Computed values

compound & symmetry & system & functional & remark & result & lab value \\
\hline
WMoN2 & P3m1 & -1% biaxial strain in the (10-10) plane & PET-MAD-S 1.6 (machine-learned potential) & - & energy relative to the unstrained cell 3.355 meV/atom; mean in-plane stress, positive in tension -4.391 GPa & - \\
RbBiF4 & No. 166 & - & r²SCAN & - & formation energy -2.76 eV/atom & - \\
Mo2CoS4 & No. 12 & (010) in-plane biaxial strain of +2% & PBE & - & lattice constant a 12.63 Å; lattice constant b 3.165 Å; lattice constant c 6.038 Å; density 5.740 g/cm³; mean distance to the nearest neighbour 2.356 Å; shortest distance from Co to its first shell of neighbours 2.346 Å & Mo2CoS4 (C2/m): a = 13.091, b = 3.277, c = 5.897 Å (diffraction, on the paper's own axes) \\
Ca2RuNbO6 & No. 87 & - & revPBE & - & net magnetic moment 0.10 μB/atom & - \\
Li4GeCO6 & No. 5 & pressurized to 12 GPa & r²SCAN & - & volume 8.5 Å³/atom & - \\
zinc silicon nitride & No. 160 & using the ZnGeN2 cell parameters & LDA & - & mean distance to the nearest neighbour 1.809 Å; mean distance from the Si site to its 4 nearest neighbours 1.864 Å & - \\
rhombohedral Bi & R-3m & +3% uniaxial strain along [1-100] & AM05 & doubtful: the cells may differ in a second way, such as a distortion that only some of them made, so their differences needn't come from the stated change & volume 34.5 Å³/atom & unstrained Bi (R-3m): volume = 35.38 Å³/atom (diffraction) \\
NbAl5 & P6322 & +0.8% uniaxial strain along [0001] & PBE & - & volume 16.4 Å³/atom & - \\
Cd3S2Se & No. 12 & -3.6% (001) biaxial strain, out-of-plane dimension fixed & PBEsol & - & mean distance to the nearest neighbour 2.626 Å; shortest distance from Se to its first shell of neighbours 2.652 Å; longest distance from Se to its first shell of neighbours 2.754 Å & - \\
Co2Ag2Al3 & No. 8 & +2% strain along the [001] axis, no transverse cell relaxation & PBE & - & density of states within about 0.2 eV of the Fermi level 0.498 states/eV per atom; energy relative to the unstrained cell 2.715 meV/atom; uniaxial stress, positive in tension 2.986 GPa & - \\
Zn2HfSnO6 & No. 146 & uniaxial strain ∥ [0001]: -0.5% & PBE & - & hole mass (harmonic mean over directions) 4.436 m_e; energy relative to the unstrained cell 0.203 meV/atom; uniaxial stress, positive in tension -0.887 GPa & - \\
Rb4Cr5O12 & No. 1 & - & PBE+U & - & lattice constant a 5.686 Å; lattice constant b 5.702 Å; lattice constant c 11.40 Å & - \\
WMo7N8 & P-6m2 & +1% uniaxial strain along [0001] & r²SCAN & - & volume 10.1 Å³/atom & - \\
TiAl2 & Cmmm & - & PBEsol & - & volume 15.6 Å³/atom & volume = 16.09 Å³/atom (diffraction) \\
AlNbO4 & P-4m2 & - & r²SCAN & - & volume 9.8 Å³/atom & - \\
NaCrSe2 & No. 12 & - & PBE & not the ground state & hole mass (harmonic mean over directions) 0.491 m_e; largest spin moment on one atom 2.899 μB & NaCrSe2 (R-3m): ordered moment = 2.3 μB (for Cr, neutron diffraction) \\
In4GaAl2P7 & R3m & +3% uniaxial strain along [11-20] & SevenNet-0+D3(BJ) (machine-learned potential) & - & energy relative to the unstrained cell 4.835 meV/atom; uniaxial stress, positive in tension 2.254 GPa & - \\
cubic argentous oxide & - & - & PBE+U & - & bulk modulus 70 GPa & - \\
MnCoP & No. 62 & (100) in-plane biaxial strain of -1% & PBEsol & - & net magnetic moment 0.96 μB/atom & unstrained MnCoP (Pnma): saturation moment per atom = 1 μB (approximate) \\
MgCdZnS3 & No. 156 & - & PBE & - & calculated smallest direct gap 1.613 eV & - \\
GaAlNP & No. 25 & +2% (001) biaxial strain, out-of-plane dimension fixed & AM05 & - & calculated band gap 0.00 eV & - \\
YGa2AlN4 & No. 10 & - & PET-OMAD-S (machine-learned potential) & - & bulk modulus 187 GPa & - \\
KInH2O2 & No. 6 & - & mBJ & - & calculated band gap 1.25 eV & - \\
GeSc4Te7 & No. 164 & - & LDA & - & formation energy -1.02 eV/atom & - \\